[DFT-r2SCAN] AlGaN3Y [C2/m]: computed band-gap energy = 2.2 eV
[HSE06@PBE] (100) Al2As2GaP surface [Imm2], film thickness 9.9 Å: computed band-gap energy = 1.4 eV
[DFT-PBEsol] In3P2As [C2221] (remark: doubtful: the gap is so narrow that the bands may be crossed or inverted): computed band-gap energy = 0.0 eV
[revPBE] CoGeNiSi [Pmc2_1]: computed band-gap energy = 0.0 eV
[HSE06@PBE] 1T-hafnium diselenide [P-3m1]: computed band-gap energy = 1.0 eV [expt.: band gap 1.13 eV (n-type)]
[DFT-r2SCAN] (100) HfSiV surface [P4/nmm], film thickness 7.2 Å: computed band-gap energy = 0.0 eV
[HSEsol] ordered Ga0.2Al0.8Sb [R3m]: computed band-gap energy = 1.3 eV [expt.: Ga0.2Al0.8Sb (alloy, F-43m): band gap 1.49 eV (300 K, cast ingot, p-type 8.6e17 to 2.8e18 cm-3, optical)]
[HSE06@PBE] (001) indium(I) chloride surface [Cmcm], film thickness 6.8 Å: computed band-gap energy = 2.7 eV
[rSCAN] ordered NbSe0.75S1.25, free-standing 2D crystal: computed band-gap energy = 0.0 eV
[DFT-r2SCAN] L10 CoNi [P4/mmm], (110) surface, 8.6 Å film: computed band-gap energy = 0.0 eV
[DFT-r2SCAN] Ag [Fm-3m], (110) surface, 10.0 Å film: computed band-gap energy = 0.0 eV [expt.: bulk Ag (Fm-3m): band gap 0 eV (a metal, no gap)]
[DFT-PBEsol] GaIn2S3, free-standing 2D crystal: computed band-gap energy = 1.7 eV
[HSE06@PBE] (010) SSeTeZn3 surface [Cm], film thickness 4.1 Å: computed band-gap energy = 3.5 eV
[PBE+rVV10L] CrB-type CaSi [Cmcm], (001) surface, 5.8 Å film: computed band-gap energy = 0.0 eV
[HSE06@PBE] (110) alpha-cesium chloride surface, film thickness 8.6 Å: computed band-gap energy = 5.6 eV [expt.: bulk CsCl (Pm-3m): band gap 8.3 eV]
[DFT-PBE] As2BIn [P3m1]: computed band-gap energy = 0.0 eV
[DFT (LDA)] Cu3Au-type MnPt3: computed band-gap energy = 0.0 eV
[HSE06@PBE] SSeZr [P3m1], free-standing 2D crystal, 5 layers thick (remark: doubtful: differences from other cells or methods may come from unequal k-meshes, smearings or other settings): computed band-gap energy = 1.2 eV [expt.: SSeZr (P-3m1): band gap 1.46 eV (single crystal, n-type, approximate)]
[DFT-PBE] (110) CdLi3 surface [Fm-3m], film thickness 9.3 Å: computed band-gap energy = 0.0 eV
[HSE06@PBE] CGeSi4 [P-1]: computed band-gap energy = 1.0 eV
[DFT (LDA)] 2H-SnS2 [P-3m1], sheet, 2 layers: computed band-gap energy = 1.3 eV [expt.: SnS2 (P-3m1): band gap 2.27 eV (monolayer)]
[HSE06@PBE] (11-20) ordered Cs0.5Rb0.5I surface [R-3m], film thickness 10.8 Å: computed band-gap energy = 4.3 eV
[HSE06@PBE] (0001) α-gallium oxide surface, film thickness 9.1 Å: computed band-gap energy = 4.3 eV [expt.: bulk Ga2O3 (α, corundum, R-3c): band gap 5.1 eV]
[HSEsol] PtSe4Zr [P2/m]: computed band-gap energy = 0.3 eV